tetragonal PtWV₆ (space group I4/mmm) was studied in hybrid DFT (HSE06), where its volume equals 13 Å³/atom. Within hybrid DFT (HSE06), rhombohedral CdPb₃S₂Se₂ (space group R3m) is found to have a volume of 26 Å³/atom. Within DFT (PBEsol), orthorhombic RuB₂ ((100) biaxial strain, ε = -0.5%) is found to have a volume of 9 Å³/atom. In experiments on unstrained RuB2 (Pmmn), the volume is 8.97 Å³/atom (diffraction). Within hybrid DFT (HSE06), rhombohedral Rh₂BaSi (space group R3̄m) is found to have a volume of 21 Å³/atom. Within DFT (r2SCAN), cubic MgRbCl₃ is found to have a volume of 25 Å³/atom. As measured, MgRbCl3 (P63/mmc) has a volume of 25.54 Å³/atom (diffraction). trigonal AlBPSb (space group P3m1) ((0001) biaxial strain, ε = +1%) was studied in DFT (PBEsol), where its volume equals 20 Å³/atom. RuRh (space group P4/nmm) was studied in revTPSS, where its volume equals 14 Å³/atom. monoclinic In₃MgBa₂ (space group Cm) (at 2 GPa) was studied in hybrid DFT (HSE06), where its volume equals 31 Å³/atom.